DFT results

When V11Pt5 in P-4m2, #115 is calculated with PBE, the calculated band gap is 0.00 eV.
When Cu5ScS4 in P2/m, #10 is calculated with HSE06, the calculated band gap is 1.75 eV.
When MgAl3TiN5 in P3m1, #156 is calculated with HSE06, the calculated band gap is 2.40 eV.
When Li3MgNi2O6 in C2/m is calculated with r2SCAN+U, the calculated band gap is 0.00 eV.
When LaOI in P4/nmm, #129 is calculated with HSE06+D3, the calculated band gap is 4.41 eV. Experiment gives it a band gap of 4.82 eV (powder, diffuse reflectance).
We ran HSE06 on Rb2PtH6 in Fm-3m, #225 and found that its calculated band gap is 5.08 eV.
When RhSeI in P3m1 is calculated with HSE06, the calculated band gap is 0.44 eV.
When SrBe2N2 in I4/mcm, #140 is calculated with r2SCAN, the calculated band gap is 2.34 eV.
When Rb3LaV2O8 in P-3m1, #164 is calculated with HSE06, the calculated band gap is 5.06 eV.
We ran HSE06 on KLaHg2O4 in C2/m, #12 and found that its calculated band gap is 4.10 eV.
When BaPd3Pb2 in P6/mmm is calculated with r2SCAN, the calculated band gap is 0.00 eV.
When Mn8FeH in I4/mmm, #139 is calculated with r2SCAN, the calculated band gap is 0.00 eV.